Computed values

In3VO7 (R3m) | GW (G₀W₀@r²SCAN) | calculated minimum direct energy gap: 4.296 eV
Ga3B2SbN3As3 (P31m), at 4.5 GPa | LAK | density of states within about 0.4 eV of the Fermi energy: 0.199 states/eV per atom
NbRuCo₄ (F4̄3m, No. 216) | LDA (VWN) | total magnetic moment per atom: 0.8 Bohr magnetons per atom
Ba₂CoAuN₂ (Pmmm, No. 47) | GGA-PBEsol | formation energy from the elements: -0.4 eV/atom
FeOI (P2/c) | rVV10 | cell volume per atom: 21 Å^3/atom
Cu (Fm-3m) | r²SCAN | C44: 90.55 GPa | Hill-averaged Poisson ratio: 0.343 | longitudinal sound velocity v_l (polycrystalline): 5.096 km/s | polycrystalline shear wave velocity: 2.492 km/s | θ_D from the mean sound velocity: 369.6 K [measured: C44 = 75.4 GPa (at room temperature, by averaging published measurements, on single crystals), Poisson's ratio = 0.33 (fcc, approximate), longitudinal speed of sound = 4.76 km/s (293 K, ultrasonic), transverse speed of sound = 2260 m/s, or 2.26 km/s (mean value), Debye temperature = 345 K (calorimetric)]
C9H5N (P-1), -1.5% biaxial strain in the (001) plane | r²SCANh | calculated band gap: 3.5 eV
Cs2SrZn2S4 (C2/m) | r²SCAN (remark: without LO-TO splitting) | highest Γ-point phonon frequency: 321 cm⁻¹
Ce₂CuAgO₂S₂ (P2₁/m, No. 11) | GGA-PBEsol | total magnetic moment per atom: 0.2 Bohr magnetons per atom
In₂AlGaSe₆ (R3m, No. 160) | rev-vdW-DF2 | m_e*: 0.10 mₑ
VRh₇ (P6̄m2, No. 187), in the unit cell of VCo₇ | GGA-PBEsol | C33: 1414 GPa | C44: 227.9 GPa | Hill-averaged Poisson ratio: 0.342 | longitudinal sound velocity v_l (polycrystalline): 8.989 km/s | polycrystalline shear wave velocity: 4.411 km/s | θ_D from the mean sound velocity: 674.4 K
BeCuGaSe₃ (Cc, No. 9) | r²SCAN | formation energy from the elements: -0.7 eV/atom